Simulation summary

| compound | symmetry | system | method | remark | result | expt. |
|---|---|---|---|---|---|---|
| ordered Sn0.5Ge0.25Si0.25 | P-4m2 | - | DFT (LDA) | - | enthalpy of formation 0.10 eV/atom | - |
| BaCaYPO6 | F-43m | - | DFT-PBE | - | enthalpy of formation -2.74 eV/atom | - |
| ordered ZnS0.5Se0.5 | I-42m | - | DFT (r2SCAN) | doubtful: it includes the strain energy of another functional's geometry | energy measured from that of the P-4m2 ordering with an unlike-pair fraction of 33% -0.557 meV atom⁻¹ | - |
| YSc2In2N5 | Immm | - | MACE-MPA-0+D3(BJ) (machine-learned potential) | - | VRH shear modulus G 119.7 GPa; VRH Young's modulus 295.0 GPa; Poisson's ratio (Voigt–Reuss–Hill average) 0.232; vL (polycrystal) 7.330 km/s; aggregate shear-wave velocity VS 4.329 km/s; Debye temperature ΘD from the average sound velocity 616.3 K | - |
| Mg2GeZnS4 | P4mm | - | DFT-PBE | - | enthalpy of formation -0.88 eV/atom | - |
| GeSi3O8 | P-4m2 | at 3 GPa | DFT-PBE | - | volumetric change -2.098 % | - |
| GaBSb2 | R3m | - | PET-OMAD-S (machine-learned potential) | - | V/N 22.8 Å^3/atom | - |
| WC-type ZrTe | - | +1.5% biaxial strain in the (0001) plane | DFT-PBE | - | out-of-plane strain ε⊥ for the (0001) orientation -1.271 % | - |
| WCoAs | P4/nmm | - | PET-OMat-S (machine-learned potential) | - | V/N 13.7 Å^3/atom | - |
| Y2NiCoO6 | P-6m2 | - | DFT (r2SCAN) | not the ground state | near-Fermi-level density of states (DOS, window half-width ≈ 0.2 eV) 0.576 states/eV per atom; spin polarization near EF -80.27 %; largest local spin magnetic moment μ_spin 1.837 μ_B | - |
| NbMo7N8 | P3m1 | -3% uniaxial strain along [0001] | DFT-PBE | - | near-Fermi-level density of states (DOS, window half-width ≈ 0.4 eV) 0.422 states/eV per atom; total energy per atom referenced to zero strain 17.29 meV atom⁻¹; uniaxial stress (+ tensile, − compressive) -17.53 GPa | - |
| Si3C2Ge | I-4m2 | - | PET-MAD-S 1.6 (machine-learned potential) | - | lowest Γ-point phonon frequency excluding acoustic modes (imaginary reported as negative) 198.1 cm^-1 | - |
| trigonal Te | P3121 | - | revPBE | without LO-TO splitting | ω_max(Γ) 133 cm^-1 | highest zone-centre phonon 142 cm⁻¹ (crystalline tellurium, Raman scattering) |
| TiGeO4 | Cmmm | at 2.5 GPa | DFT-PBE | - | calculated E_gap 1.33 eV | - |
| ε-FeSi | P213 | - | PET-MAD-S 1.6 (machine-learned potential) | - | lowest Γ-point phonon frequency excluding acoustic modes (imaginary reported as negative) 207.1 cm^-1 | - |
| HfCl4 | P2/c | -0.75% biaxial strain in the (001) plane | DFT (LDA) | - | total energy per atom referenced to zero strain 0.289 meV atom⁻¹; mean in-plane stress σ∥ (positive = tensile) -0.272 GPa | - |